First-principles data

crystal & space group & case & theory & remark & result & measured \\
\hline
Sr5CaZn4 & P4/mmm & (110) surface, 10.9 Å film & hybrid DFT (HSE06) & - & workfunction 2.71 eV & - \\
cubic Pd$_7$Au & Fm$\bar{3}$m & nickel on the palladium site ($\mathrm{Ni_{Pd}}$) (next to 2 Au and 10 Pd), 1/28 substitution & MS1 & doubtful & total spin moment m$_s$ of the cell 11.71 μB & - \\
tetragonal Sr$_4$PbS$_5$(100) surface & I4/mmm & thickness t = 4.2 Å & GAM & - & conduction band minimum below the vacuum level 2.35 eV & - \\
gadolinium diboride & - & slab model of the (11$\bar{2}$0) surface, ca. 8 Å thick, outermost gadolinium exchanged for scandium & DFT (r2SCAN) & - & workfunction 3.66 eV & - \\
Ru3PtCu2Al2 & Fmmm & - & BEEF-vdW & - & atomic volume 13.6 Å³/atom & - \\
orthorhombic CoNi$_5$Ge$_2$ & Pbam & zinc on the germanium site ($\mathrm{Zn_{Ge}}$), 1/8 substitution & AM05 & - & density of electronic states g(E) within roughly 0.4 eV on either side of the Fermi level 0.959 states/eV per atom; spin polarisation of the electronic states near the Fermi level -34.23 %; total spin moment m$_s$ of the cell 6.642 μB; maximum atom-resolved spin moment 0.987 μB & - \\
tetragonal MgCdZnO$_3$ & P$\bar{4}$m2 & neutral antisite zinc on the magnesium sublattice ($\mathrm{Zn_{Mg}}$), 48-atom host supercell, chemical potentials taken from the elemental phases & SevenNet-0 (machine-learned potential) & - & energy of formation 2.39 eV & - \\
GdAl & - & slab model of the (110) surface, roughly 8 angstroms thick & PBEsol+SOC & - & workfunction 3.56 eV & - \\
WCrFeAl & F-43m & Si substituting for Al, 1 in 8 & DFT (PBEsol) & - & substitution energy -0.47 eV & - \\
tetragonal Sr$_2$ScSbO$_6$ & I4/m & lanthanum on the strontium site ($\mathrm{La_{Sr}}$), 1/8 substitution & DFT (PBEsol) & - & calculated maximum gap around the Fermi energy 3.505 eV; calculated ε(lowest unoccupied) − ε(highest occupied) 0.000 eV & - \\
La6SnBi & P4/mmm & neutral Sn-on-Bi antisite, 32-atom cell, from the pure elements & MACE-MPA-0 (machine-learned potential) & - & energy of formation 0.10 eV & - \\
V$_2$GaC MAX phase & - & nickel on the gallium site ($\mathrm{Ni_{Ga}}$), 1/8 substitution & DFT (r2SCAN) & - & substitution energy 0.94 eV & - \\
KH2MnPO5 & Pmn21 & (100) surface, 11.3 Å film & LDA+U & not the ground state & maximum atom-resolved spin moment 4.677 μB & - \\
In6GaN7 & I-4m2 & - & CAM-B3LYP+SOC & - & calculated maximum gap around the Fermi energy 3.483 eV; calculated ε(lowest unoccupied) − ε(highest occupied) 3.483 eV & - \\
BaAgSi & Immm & (100) surface, 4.5 Å film & DFT (PBEsol) & - & workfunction 3.13 eV & - \\
trigonal diniobium carbide & P$\bar{3}$m1 & - & BLYP & - & density of electronic states g(E) within roughly 0.4 eV on either side of the Fermi level 0.531 states/eV per atom & - \\
rhombohedral ordered Hf$_{0.25}$Zr$_{0.25}$Ti$_{0.5}$N & R$\bar{3}$m & oxygen on the nitrogen site ($\mathrm{O_{N}}$) (next to 3 Hf and 3 Ti), x_O = 25% & PBEsol+DMFT & - & maximum dynamically screened moment of a d shell in the paramagnetic state 0.189 μB; max. instantaneous d moment 1.479 μB & - \\
Cd8S2Se5Te & Cm & neutral Te-on-Se antisite (site 5 of 5), 32-atom cell, from the pure elements & N12 & doubtful: it includes the strain energy of another functional's geometry & energy of formation 0.39 eV & - \\
monoclinic NiNb$_2$S$_6$ & C2/m & neutral interstitial niobium ($\mathrm{Nb_{i}}$), calculated in a cell of 27 atoms & r²SCAN+rVV10 & - & maximum atomic displacement in the host lattice 0.125 angstrom & - \\
tetragonal BaCuGa$_3$(100) surface & I4mm & thickness t = 8.8 Å & DFT-LDA & doubtful: it includes the strain energy of another functional's geometry & surface energy γ 0.98 J m-2 & - \\
rhombohedral Hf$_2$IrAl$_3$ & R$\bar{3}$m & neutral antisite hafnium on the aluminum sublattice ($\mathrm{Hf_{Al}}$), calculated in a cell of 24 atoms & DFT-LDA & - & density of electronic states g(E) within roughly 0.4 eV on either side of the Fermi level 0.716 states/eV per atom & - \\
InAlSe3 & - & neutral Se vacancy (next to 3 Al) in a sheet, 45-atom cell & r²SCAN+rVV10 & doubtful & conduction band minimum below the vacuum level 5.83 eV & - \\
Ir2Rh & I41/amd & (001) surface, 17.2 Å film & optB86b-vdW & doubtful: it includes the strain energy of another functional's geometry & surface energy γ 3.11 J m-2 & - \\
hexagonal Sr$_2$RuGa$_3$(10$\bar{1}$0) surface & P6$_3$/mmc & thickness t = 5.0 Å & DFT (r2SCAN) & - & average nearest-neighbor distance ⟨d$_{NN}$⟩ 2.775 angstrom; geometric slab thickness excluding atomic radii 3.652 angstrom; shortest interatomic contact 2.545 angstrom & - \\
monoclinic RbHgF$_2$Br & P2$_1$/m & - & DFT (r2SCAN) & - & electron band mass 0.63 m_0 & - \\
Ni2GeO4 & Fd-3m & Se substituting for Ni, 25% Se & mBEEF & doubtful: the cell's symmetry or starting geometry may have kept it from a lower structure & total spin moment m$_s$ of the cell 3.971 μB; maximum atom-resolved spin moment 1.644 μB & - \\
trigonal indium antimonide & P3m1 & rhenium on the indium site ($\mathrm{Re_{In}}$), 1/18 substitution & r²SCAN+D3(BJ)-ATM & doubtful: the moment doesn't fit the electron count, so bands are partly filled on this k-mesh & total spin moment m$_s$ of the cell 0.750 μB; maximum atom-resolved spin moment 0.437 μB & - \\
TaNb2WS8 & R3m & neutral S vacancy (site 6 of 8), 36-atom cell, from the pure elements & SCAN+rVV10 & doubtful: it includes the strain energy of another functional's geometry & energy of formation 2.51 eV & - \\
orthorhombic ordered GaP$_{0.5}$As$_{0.5}$ & Pmc2$_1$ & - & DFT (r2SCAN) & - & atomic volume 21.4 Å³/atom & - \\
orthorhombic ordered InSe$_{0.5}$S$_{0.5}$ & Pmn2$_1$ & nanosheet, N = 2 layers & HSE06+D3 & - & conduction band minimum below the vacuum level 4.28 eV & - \\
monoclinic La$_6$AgAuO$_{12}$ & C2/m & - & SCAN+rVV10 & - & optical transition energy (median) 7.364 eV & - \\
C11b Zr$_2$Cu & - & - & EAM (force field) & - & atomic volume 19.8 Å³/atom & volume 19.33 Å³/atom (diffraction) \\